Calculations on Ta2NbN3 [Imm2] (+1.2% uniaxial strain along [001]) with PET-OMat-S (machine-learned potential) yield a V/N of 11.1 Å³ per atom.
Calculations on PbZnSSe [R3m] with GGA-PBEsol yield a V/N of 27.0 Å³ per atom.
With DFT-LDA, we obtain for Ta3AlC2 MAX phase (+1.5% uniaxial strain along [0001]) a V/N of 13.0 Å³ per atom. Measurements on unstrained Ta3AlC2 (P63/mmc) find a volume of 13.18 Å³/atom (293 K, diffraction).
Calculations on beta-Ge3N4 [P63/m] (+0.8% uniaxial strain along [0001]) with r²SCAN yield a V/N of 12.4 Å³ per atom.
With PBE+D3(BJ), we obtain for hcp magnesium [P63/mmc] (-1.5% biaxial strain in the (10-10) plane) a V/N of 21.1 Å³ per atom. Experimentally, unstrained Mg (P63/mmc) has a volume of 23.24 Å³/atom (diffraction).
With DFT-LDA, we obtain for CdI2-type titanium ditelluride a V/N of 24.7 Å³ per atom. Measurements on it find a volume of 26.76 Å³/atom (diffraction).
Calculations on CaMgAsCl [Pmm2] with SevenNet-0 (machine-learned potential) yield a V/N of 25.2 Å³ per atom.
With GGA-PBEsol, we obtain for AgCuO [Cmme] (at 2.5 GPa) a V/N of 13.6 Å³ per atom.
With GGA-PBE, we obtain for ZrTaCSi [R3m] (at 9 GPa) a V/N of 14.4 Å³ per atom.
With GFN1-xTB (tight binding), we obtain for epsilon-cobalt monosilicide a V/N of 11.5 Å³ per atom.
Calculations on VFe2Al [Fm-3m] with DFT-LDA yield a V/N of 11.0 Å³ per atom.
Calculations on Ni2In-type rubidium sulfide [P63/mmc] with DFT-LDA yield a V/N of 29.5 Å³ per atom. In experiments on Rb2S (Fm-3m), the volume is 37.31 Å³/atom (diffraction).